First-principles data

crystal, symmetry, system, method, remark, result, experiment
Pb6SnS7, "Immm, no. 71", "neutral vacancy on the Pb sublattice (site 3 of 3), 28 atoms/cell", DFT-r2SCAN, -, calculated widest gap near the Fermi level 0.485 eV; calculated gap between filled and empty levels 0.485 eV, -
Ta2VO6, "P42/mnm, no. 136", "Li at the Ta position, 1/8 substitution", CAM-B3LYP, not the ground state; doubtful, calculated widest gap near the Fermi level 5.137 eV, -
BiSbSe2Te, "P-1, no. 2", -, MS-PBEl, -, calculated widest gap near the Fermi level 0.637 eV; calculated gap between filled and empty levels 0.637 eV, "BiSbSe2Te (alloy, R-3m): band gap = 0.16 eV (300 K, onset of infrared transmittance)"
Mg5S4Se, I4/mmm, -, BLYP, -, calculated widest gap near the Fermi level 2.479 eV; calculated gap between filled and empty levels 2.479 eV, -
CuAu-type copper indium sulfide, -, "Mn at the Cu position, 1/8 substitution", B1WC, "doubtful: the moment doesn't fit the electron count, so bands are partly filled on this k-mesh", calculated widest gap near the Fermi level 0.635 eV; calculated gap between filled and empty levels 0.000 eV; net spin moment of the cell 4.75 μB; largest spin moment on one atom 4.287 μB, "undoped CuInS2 (tetragonal, I-42d): band gap = 1.5 eV (direct)"
Ga6PSb5, "P3m1, no. 156", "neutral Sb self-interstitial, 36 atoms/cell", DFT-HSE06, -, calculated widest gap near the Fermi level 0.493 eV; calculated gap between filled and empty levels 0.000 eV, -
MgV2O5, "Cmcm, no. 63", "Cd at the vanadium position, 8.33% Cd doping", AM05, -, calculated widest gap near the Fermi level 0.200 eV; calculated gap between filled and empty levels 0.000 eV, -
8H-ZnS, P63mc, "I substituting for S (site 4 of 4), 12.5% I", DFT-HSE06, -, calculated widest gap near the Fermi level 1.360 eV; calculated gap between filled and empty levels 0.000 eV, "undoped ZnS (8H, P63mc): band gap = 3.83 eV"